First-principles data

When ordered Si0.5Sn0.5 [P-6m2, #187] (-0.8% (0001) biaxial strain) is calculated with PBEsol, the Voigt–Reuss–Hill shear modulus is 37.67 GPa, the E_VRH is 94.73 GPa, the elastic constant C11 is 124.3 GPa, the elastic constant C12 is 41.70 GPa, the elastic constant C13 is 27.57 GPa and the elastic constant C33 is 143.1 GPa.
We ran PET-OMAD-S (machine-learned potential) on NaTl-type LiCd [Fd-3m, #227] and found that its average volume per atom is 18.0 A^3/atom.
We ran PBE on antiperovskite Ca3NBi and found that its average volume per atom is 23.8 A^3/atom. Measurements on it find a volume of 23.36 Å³/atom (diffraction).
We ran PBEsol on K3OI [Pm-3m] and found that its calculated band gap is 1.08 eV.